DFT results

DFT (LDA) gives CdSnO<sub>2</sub> [P4mm, No. 99] (external pressure of 0.5 GPa) a theoretical smallest direct gap of 0.962 eV. HSE06@PBE gives PbAl<sub>2</sub>ZrO<sub>6</sub> [R32, No. 155] a theoretical smallest direct gap of 4.395 eV. HSEsol gives Mg2ZrGeO6 [Pmm2] a theoretical smallest direct gap of 4.320 eV. PW91 predicts that HfZr3O8 [P-4m2] (+1.6% biaxial strain in the (001) plane) has a theoretical smallest direct gap of 3.828 eV. AM05 gives Pb2SSe [R-3m] (+3% uniaxial strain along [0001]) a theoretical smallest direct gap of 0.475 eV. When unstrained PbS0.5Se0.5 (alloy, Fm-3m) is measured, the band gap is 0.33 eV (300 K). DFT (LDA) predicts that GaAlN<sub>2</sub> [R-3m, No. 166] has a theoretical smallest direct gap of 2.705 eV. PBE0@PBE predicts that GeSiO<sub>4</sub> [I4<sub>1</sub>md, No. 109] (under uniaxial strain of +2.25% in the [001] direction, other dimensions fixed) has a theoretical smallest direct gap of 5.307 eV. DFT-HSE06 gives a sheet of Sb2Te3 a theoretical smallest direct gap of 1.153 eV.